HfZrO4 in Pc, Ge migration by the interstitial mechanism, an ordered alloy, path: the lowest for long-range travel along one line, charge +4 by r²SCAN (remark: a rival form or path lies close; not checked against measurements) => lowest principal value of the saddle's elastic dipole less the ground state's orientation average (positive if it expands the crystal) -15.1 eV, middle principal value of the saddle's elastic dipole less the ground state's orientation average (positive if it expands the crystal) -7.0 eV, highest principal value of the saddle's elastic dipole less the ground state's orientation average (positive if it expands the crystal) 8.6 eV
α-cristobalite SiO2(101) with 4.9 NH2 per nm², reaction N-H* + Zr(NMe2)4 → N-Zr(NMe2)3* + HNMe2 (first ligand exchange), 1.63 nm² cell by transition-state theory on r²SCAN+rVV10 (remark: this method missed its lab check on barriers; the products lie above the transition state; the surface is metastable, as it has a lower form) => log10 of the rate constant of crossing the barrier in s⁻¹ (from the adsorbed state, 100 °C) 8.6, log10 of the rate constant of crossing the barrier in s⁻¹ (from the adsorbed state, 200 °C) 9.5, log10 of the rate constant of crossing the barrier in s⁻¹ (from the adsorbed state, 300 °C) 10.2, log10 of the rate constant of crossing the barrier in s⁻¹ (from the adsorbed state, 400 °C) 10.6
initially bare Al(100), after adsorbing 0.8 F per nm², reaction HF(g) → F(surface) + 1/2 H2(g), 1.27 nm² cell by rev-vdW-DF2//r²SCAN+rVV10 (remark: r2SCAN+rVV10 missed its lab check) => mean reaction energy (from zero up to this coverage) -1.48 eV
KHg2-type SrAl$_{2}$, b > c > a by r²SCAN => lattice constant a 4.803 Å, lattice constant b 7.926 Å, lattice constant c 7.915 Å; vs expt.: a = 4.801, b = 7.905, c = 7.974 Å (diffraction, on the paper's own axes)
H-doped Σ5 (210)[001] symmetric tilt grain boundary in fcc Rh, interstitial, 6.19 solute atoms/nm² by PBEsol + Landauer transport (remark: the same calculation in r2SCAN missed its lab check on pure metals' clean boundaries; may not be converged) => specific resistance added to the clean boundary's 0.008 fΩ m², specific resistance 0.325 fΩ m², mean electron reflection probability 43.2 %, Landauer conductance per area 1.329 ×10¹⁵ S/m²
Si(100)-(2×1) with one NH$_{2}$ and one H coadsorbed on each dimer in a non-alternating arrangement along the row, surface Si atom (bonded to N and 2 Si, and to O of the adsorbate; 1.5 Å below the adsorbate-free surface's top heavy atom) beside reacted acetylacetone (enol) (inserted into a surface Si-Si bond), surface coverage 0.85 nm⁻² by r²SCAN on r²SCAN+rVV10 geometries (remark: other products may be lower) => Bader charge of Si (ground state) 1.58 e, Bader charge of Si (with the core hole, counting its charge) 0.81 e
(2×2) oxygen-covered Ru(0001) surface (¼ ML in threefold hcp sites), reaction Ru(EtCp)2 → Ru(EtCp)* + EtCp* (Ru(EtCp)2 = bis(ethylcyclopentadienyl)ruthenium), 1.01 nm² slab cell, gas phase at 10 Pa by transition-state theory on r²SCAN+rVV10 (remark: this method missed its lab check on sticking probabilities; a structure isn't fully relaxed; crowded by its periodic images; the product can fall back, so it assumes a further step that takes 1 s; the saddle may be that of another motion; with estimated vibrations) => log10 of the net rate per site in s⁻¹, ignoring competing reactions (150 °C) -6.9, log10 of the net rate per site in s⁻¹, ignoring competing reactions (250 °C) -3.4, log10 of the net rate per site in s⁻¹, ignoring competing reactions (350 °C) -4.4, log10 of the net rate per site in s⁻¹, ignoring competing reactions (450 °C) -5.7
aqueous [Cu(C3H4N2)2(H2O)4]²⁺, octahedral, doublet, ligand bound by 2 ring N, protonated at ring N ×2; ligand, in any protonation state: pyrazole by B3LYP-D4/C-PCM with no outer waters => shortest bond length from Cu to the ligand's ring N 1.989 Å, longest bond length from Cu to the ligand's ring N 1.996 Å, shortest bond length from Cu to water 2.051 Å, longest bond length from Cu to water 2.450 Å